Simulation summary

When a Zn atom occupying an Al lattice site (ZnAl) in B2 AlNi (1 of 16 replaced) is calculated with PET-MAD-S 1.6 (machine-learned potential), the substitution energy is 0.75 eV. As measured, bulk SiO2 (amorphous) has a band gap of 8.9 eV (approximate). When the (100) surface of α-cristobalite SiO2 (space group P41212) (12.7 Å film) is calculated with HSE06, the theoretical energy band gap is 3.84 eV. We ran SevenNet-0 (machine-learned potential) on a Ge atom occupying an In lattice site (GeIn) in InN (1 of 18 replaced) and found that its substitution energy is -0.29 eV. When a free-standing 2D crystal of PtSnS2Se2 (space group C2/m, monoclinic) (N = 2 layers) is calculated with PBE+D3(BJ), the directional harmonic mean hole mass ⟨1/m_h*⟩⁻¹ is 0.347 m_0. When Nb3Sb (space group Pm-3n, cubic) is calculated with rSCAN, the average DOS within approximately ±0.4 eV of the Fermi level is 0.691 states/eV per atom. We ran PBEsol on AuAgK4Sb2 (space group C2/m, monoclinic) (remark: doubtful: it includes the strain energy of another functional's geometry) and found that its E_f is -0.42 eV atom⁻¹. We ran LDA on the (100) surface of InAlO3 (space group C2/m) (6.4 Å film) and found that its valence band maximum below the vacuum level is 7.07 eV. When TaC (Fm-3m) is measured, the shear modulus is 216 GPa (room-temperature experiment of Brown et al. 1966) and the Young's modulus is 560 GPa. We ran PET-MAD-S 1.6 (machine-learned potential) on zinc-blende TaC and found that its Voigt–Reuss–Hill shear modulus is 79.96 GPa, its E_Hill is 214.5 GPa, its second-order elastic constant C11 is 318.8 GPa, its second-order elastic constant C12 is 178.2 GPa and its second-order elastic constant C44 is 87.11 GPa. When HgZn3Cd8S2Se10 (space group P1, triclinic) is calculated with r²SCAN, the directional harmonic mean hole mass ⟨1/m_h*⟩⁻¹ is 0.273 m_0 and the mixing enthalpy with respect to Cm Cd4Hg2SSe5 and Cm Cd4Zn2SSe5 is -0.426 meV per atom. We ran PET-OMAD-S (machine-learned potential) on NaLi3H8N4 (space group C2) (remark: doubtful: the cell and its end members may not have kept one structure) and found that its mixing enthalpy with respect to Fddd NaH2N and Fddd LiH2N is 11.83 meV per atom. When a neutral Cu-on-Al antisite (next to 5 Al and 6 Cu) in eta2-AlCu (space group C2/m) (30-atom cell, Al-rich) is calculated with PBE, the formation energy is 0.84 eV. When the (11-20) face of Ti2CN (space group R-3m, rhombohedral) (6.0 Å thick film) is calculated with PBEsol, the mean NN distance is 1.998 Å, the z_max − z_min of the slab's atomic positions is 4.546 Å and the shortest interatomic distance d_min is 1.966 Å. When HfSn2Se6 (space group C2/m) is calculated with LDA (remark: doubtful), the average DOS within approximately ±0.2 eV of the Fermi level is 0.165 states/eV per atom. We ran r²SCAN on KAlTe2 (space group I4/mcm) and found that its V/N is 32.8 A^3/atom. When a film, in (100) orientation, of WP (ca. 9 Å thick, outermost phosphorus exchanged for nitrogen) is calculated with PW91, the WF is 4.77 eV. We ran HSE06 on the (110) face of AlLiH4 (space group P-43m, cubic) (11.3 Å thick film) and found that its conduction band minimum below the vacuum level is 2.95 eV. Experiment gives ScS (Fm-3m) a volume of 17.23 Å³/atom (diffraction). We ran PET-OMat-S (machine-learned potential) on rock-salt ScS (space group Fm-3m, cubic) and found that its V/N is 17.8 A^3/atom. We ran MACE-MPA-0 (machine-learned potential) on In3NAs2 (space group Imm2, orthorhombic) and found that its V/N is 24.1 A^3/atom. We ran PBEsol+D3(BJ) on ordered Mg0.25Cd0.25Hg0.25Zn0.25Te (space group C2, monoclinic) and found that its directional harmonic mean hole mass ⟨1/m_h*⟩⁻¹ is 0.202 m_0 and its mixing enthalpy with respect to I-4 Cd2HgZnTe4 and I-4 Mg2HgZnTe4 is -0.054 meV per atom. When B2 RhMn is calculated with PW91 (remark: doubtful: it includes the strain energy of another functional's geometry), the E_f is -0.24 eV atom⁻¹. We ran PBE+D3 on a Br atom occupying a Te lattice site (BrTe) (3-fold site) in a sheet of Sb2Te3 (1 of 21 replaced) (remark: doubtful) and found that its WF is 4.19 eV. When TaRb2CsO8 (space group I-42m, tetragonal) is calculated with r²SCAN, the V/N is 17.7 A^3/atom. We ran HSE06 on the (11-20) face of ordered YSc0.5Al0.5N2 (space group R3m, rhombohedral) (8.2 Å thick film) and found that its theoretical energy band gap is 1.56 eV. As measured, Si0.5Ge0.5 (alloy, amorphous) has an optical gap of 1.43 eV (film, hydrogenated a-Si,Ge:H, about 50 at.% Ge, magnetron sputtered, Tauc plot). We ran HSEsol on the (001) face of ordered Si0.5Ge0.5 (space group Pnma, orthorhombic) (H-passivated thin film, t = 3.4 Å) and found that its theoretical energy band gap is 2.12 eV.